DFT results

r2SCAN+U gives NiGe2O5 (Pmn21) a heat of formation of -1.71 eV per atom.
r²SCAN predicts that HfMn2 (R-3m) has a heat of formation of -0.15 eV per atom. Experimentally, HfMn2 (P63/mmc) has a formation enthalpy of -61 kJ/mol (give or take 0.021, by direct synthesis calorimetry).